Computed values

Compound; Symmetry; System; Functional; Remark; Result; experiment
CdI2-type GeI2; P-3m1; +1.5% biaxial strain in the (0001) plane; LDA; -; lowest optical phonon at the zone centre (negative if imaginary) 81.24 cm⁻¹; -
Cs2KInCl4; P2/m, no. 10; -; PET-OMAD-S (machine-learned potential); -; bulk modulus 16 GPa; -
CaRu2Zn2B; P4/mmm, no. 123; -; r2SCAN; -; "lattice constant a 4.189 Å; lattice constant c 5.393 Å; density 6.735 g/cm³; mean distance to the nearest neighbour 2.337 Å"; -
CuAu2Zn; P4/mmm, no. 123; -; MACE-MPA-0 (machine-learned potential); -; energy of formation -0.14 eV/atom; -
ZnGeSb; P-3m1, no. 164; -; LDA; -; computed band gap 0.00 eV; -
Sc2RuCo; P4/mmm, no. 123; -; PBEsol; -; "resistivity times mean free path, ρλ (mean over directions) 10.99 10⁻¹⁶ Ω m²; resistivity times mean free path, ρλ (in the basal plane) 11.20 10⁻¹⁶ Ω m²; resistivity times mean free path, ρλ (along c) 10.58 10⁻¹⁶ Ω m²; Poisson's ratio (Hill average) 0.302; longitudinal speed of sound in a polycrystal 5.810 km/s; transverse speed of sound in a polycrystal 3.097 km/s"; -
SrHe2TiF6; Fm-3m, no. 225; in the CaHe2TiF6 lattice; r²SCAN+D3(BJ); -; "lowest optical phonon at the zone centre (negative if imaginary) -104.4 cm⁻¹; mean electronic relative permittivity 2.105; long-wavelength refractive index (mean over directions) 1.451; birefringence (extraordinary less ordinary index) 0.000"; -
Ba2GaNbO6; Fm-3m, no. 225; -; CHGNet 0.3.0 (machine-learned potential); -; volume 13.6 Å³/atom; -
ZrMoW4; F-43m, no. 216; -; PET-OMAD-S (machine-learned potential); -; "longitudinal speed of sound in a polycrystal 4.967 km/s; transverse speed of sound in a polycrystal 2.497 km/s; elastic Debye temperature 322.9 K"; -
Ti2CSi MAX phase; -; under biaxial strain of +1.5% in the (0001) plane; r2SCAN; -; "energy relative to the unstrained cell 6.033 meV/atom; mean in-plane stress, positive in tension 4.813 GPa"; -
L12 TaCo3; Pm-3m; +0.75% biaxial strain in the (001) plane; PBEsol; without LO-TO splitting; top optical phonon 262 cm-1; -
Cd2Hg3STe4; Cm, no. 8; -; Stillinger-Weber (force field); -; lowest optical phonon at the zone centre (negative if imaginary) 37.76 cm⁻¹; -
Al3NAs2; I-4m2, no. 119; -; AM05; -; volume 17.7 Å³/atom; -
Tl2In3P3S3; Pm, no. 6; -; PBEsol; -; volume 26.9 Å³/atom; -
SrSnC; P4/nmm, no. 129; in the SrSnN lattice; TM; -; computed band gap 0.00 eV; -
Mg2CdZnTe2Se2; Pmm2, no. 25; -; r2SCAN; -; volume 29.2 Å³/atom; -
SiGe; Cm, no. 8; -; HSE06; -; computed smallest direct gap 1.556 eV; -
Heusler MnNi2Sb; Fm-3m; -; PBEsol; -; volume 13.3 Å³/atom; volume 13.50 Å³/atom (diffraction)
Na2MnSnI6; R3, no. 146; -; mTASK; -; largest spin moment on one atom 4.636 μB; -
Li2B; R-3m; on the lattice of Mg2B; BLYP; -; density of states within about 0.2 eV of the Fermi level 0.285 states/eV per atom; -
MgCd2Zn2O5; R3m, no. 160; -; PBEsol; -; volume 13.4 Å³/atom; -
CaAg2GeS4; I222, no. 23; +0.75% [100] uniaxial strain; DD-RSH-CAM; -; computed smallest direct gap 2.301 eV; -
Ba4PbO5; I4, no. 79; (001)-plane biaxial strain: +3%, cell clamped out of plane; PBEsol; -; "lowest optical phonon at the zone centre (negative if imaginary) -91.60 cm⁻¹; mean electronic relative permittivity 4.923; long-wavelength refractive index (mean over directions) 2.219; birefringence (extraordinary less ordinary index) -0.047"; -
Fe2Pd3Zn; P4/mmm, no. 123; -; LDA; -; energy of formation -0.16 eV/atom; -